Calculated properties

| compound | space group | expt. | theory | remark | result |
|---|---|---|---|---|---|
| Si₇B | I4̄2m, no. 121 | - | PBE | - | shear modulus of elasticity 45 GPa; Young's modulus E 118 GPa |
| trivanadium heptoxide | C2, no. 5 | V3O7 (C2/c): density = 3.61 g/cm³ | r2SCAN | - | mass density 1.50 g/cc; formation energy with respect to competing phases 81 meV/atom; atomization energy per atom 5.84 eV atom⁻¹ |
| gallium tantalate | Pc, no. 7 | - | HSEsol | - | heat of formation -2.60 eV atom⁻¹ |
| SrAu₅ | P6/mmm, no. 191 | volume = 21.10 Å³/atom (diffraction) | PBE | - | atomic volume 21.9 A^3/atom |
| K₂Ta₃I₆Cl₃ | C2/m, no. 12 | - | rev-vdW-DF2 | - | atomic volume 33.2 A^3/atom |
| NaBa₂IrO₆ | Fm3̄m, no. 225 | - | r2SCAN | - | heat of formation -1.98 eV atom⁻¹ |
| BaSrS2 | R-3m | - | r²SCAN+rVV10 | - | magnetization M 0.00 μ_B/atom |
| LaCo5As3 | Cmcm | - | r2SCAN | - | heat of formation -0.42 eV atom⁻¹ |
| Co₂FeSbO₆ | R3, no. 146 | - | r²SCAN+U | - | mass density 6.08 g/cc |
| GaCrWO₆ | Pbcn, no. 60 | - | r²SCAN+U | - | largest atomic magnetic moment 2.41 μB; J_s 0.00 T; energetic preference for ferromagnetism over the lowest-lying alternative ordering -6 meV per magnetic atom |
| Eu₄N₂HCl | R3̄m, no. 166 | - | r2SCAN | - | mass density 7.31 g/cc; formation energy with respect to competing phases 2 meV/atom; atomization energy per atom 4.10 eV atom⁻¹; electronic DOS g(E_F) 0.70 per eV per atom |
| CsFePdF₆ | F4̄3m, no. 216 | - | r²SCAN+U | - | atomic volume 16.1 A^3/atom |
| Na₂MoPdAs₂ | P4̄m2, no. 115 | - | r2SCAN | the magnetic order is undecided | largest atomic magnetic moment 0.23 μB; J_s 0.03 T; unsigned degree of spin polarisation at E_F 64 %; energetic preference for ferromagnetism over the lowest-lying alternative ordering 0.0 meV per magnetic atom |
| Sr₂Mn₂SbAs₃ | Imm2, no. 44 | - | r²SCAN+rVV10 | - | mass density 5.45 g/cc |
| AgMnBr₄ | Fdd2, no. 43 | - | r²SCAN+U | - | mass density 4.76 g/cc; formation energy with respect to competing phases 46 meV/atom; electronic DOS g(E_F) 0.24 per eV per atom |
| Rb5(AsO4)(ClO4)2 | R3m | - | r²SCAN+rVV10 | - | magnetization M 0.00 μ_B/atom |